Simulation summary

PBEsol gives AuTh [Cmcm] (under biaxial strain of -1.5% in the (001) plane) a volume per atom of 25 Å³/atom.

As measured, unstrained Ti2N (I41/amd) has a volume of 12.58 Å³/atom (diffraction). PET-OMat-S (machine-learned potential) gives delta′-Ti2N [I41/amd] (+3% biaxial strain in the (001) plane) a volume per atom of 13 Å³/atom.

EAM (force field) gives L11 PdPt [R-3m] (under biaxial strain of -3% in the (0001) plane) a volume per atom of 14 Å³/atom.

As measured, Se (P21/c) has a volume of 30.13 Å³/atom (diffraction). LDA gives Se [P21/c] a volume per atom of 27 Å³/atom.

PBE gives Zn2BeO3 [Imm2] a volume per atom of 10 Å³/atom.

PBEsol gives NbW3 [Pm-3m] a volume per atom of 17 Å³/atom.

r2SCAN gives NiZrGe2Si2 [C2] a volume per atom of 16 Å³/atom.

PBE+U predicts that NiBa3P2O9 [P63/mmc] has a volume per atom of 12 Å³/atom.